tetragonal ordered In₀.₇₅Ga₀.₂₅As (P4̄m2, No. 115)
functional: PET-OMAD-S (machine-learned potential)
remark: without LO-TO splitting
maximum zone-center phonon frequency (no LO-TO splitting): 236 cm-1

V6RuMo (Amm2)
functional: GGA-PBEsol
electrical resistivity at 300 K: 15.4 micro-ohm cm

tetragonal TiAuIn₂ (P4/mmm, No. 123)
functional: MS-PBEl
cell volume per atom: 19.0 Å³ per atom

monoclinic HfTi₂O₆ (C2, No. 5)
functional: r²SCAN+D3(BJ)-ATM
remark: doubtful: it includes the strain energy of another functional's geometry
heat of formation: -3.41 eV per atom

hexagonal YTeH (P6̄m2, No. 187)
functional: GGA-PBEsol
static k value: 16.1

rhombohedral Nb₂TaMo₄ (R3m, No. 160)
functional: r²SCAN
theoretical density: 10.78 g/cm3
mean NN distance: 2.740 Å
cell parameter a: 4.532 Å
lattice constant c: 19.50 Å
mean distance between the tantalum site and the 8 closest atoms: 2.796 Å

orthorhombic NaBiTi₂O₆ (Imm2, No. 44)
functional: HSE06
remark: doubtful: this method may have relaxed the cell to another structure than the given one
calculated Eg (direct): 4.228 eV
experimental value: NaBiTi2O6 (alloy, R3c): band gap = 3.26 eV (diffuse reflectance)

tetragonal LiGdPtGe₂ (I4̄m2, No. 119)
functional: SevenNet-l3i5 (machine-learned potential)
cell volume per atom: 18.3 Å³ per atom

trigonal AgIrS₂ (P3̄m1, No. 164), in the NaIrS₂ lattice
functional: GGA-PBEsol
remark: without LO-TO splitting
maximum zone-center phonon frequency (no LO-TO splitting): 316 cm-1

triclinic ordered ZnSi₀.₇₅Ge₀.₂₅N₂ (P1, No. 1), at 3 GPa
functional: PBE0
calculated Eg (direct): 5.468 eV

tetragonal LaHgSbO (P4/nmm, No. 129), in the LaHgAsO lattice
functional: r²SCAN
mean NN distance: 2.634 Å
mean distance between the antimony site and the 4 closest atoms: 2.867 Å

tetragonal WRuPtNi (I4̄m2, No. 119)
functional: PET-OMat-S (machine-learned potential)
elastic stiffness constant C44: 149.3 GPa
νH: 0.302
longitudinal wave speed cL in a polycrystal: 5.266 km s⁻¹
isotropic aggregate VS: 2.805 km s⁻¹
Debye temperature from elastic constants: 386.9 K

orthorhombic CsNa₂SbSe₂S₂ (Fmm2, No. 42)
functional: PET-OMat-S (machine-learned potential)
isotropic aggregate VS: 1.507 km s⁻¹
Debye temperature from elastic constants: 156.4 K

tetragonal Sc₃Ir₂Ag (P4/mmm, No. 123)
functional: PBEsol+SOC
remark: doubtful
D(E) averaged from about 0.2 eV below to about 0.2 eV above EF: 0.432 states/eV per atom

orthorhombic VFeIrPt (Pmmm, No. 47)
functional: RPA@PBEsol
remark: doubtful: it includes the strain energy of another functional's geometry
heat of formation: -0.42 eV per atom

rhombohedral HfSn₂S₃Se₃ (R3, No. 146), in the TiSn₂S₃Se₃ lattice
functional: r²SCAN+D3(BJ)
mean NN distance: 2.572 Å
mean distance between the hafnium site and the 3 closest atoms: 2.500 Å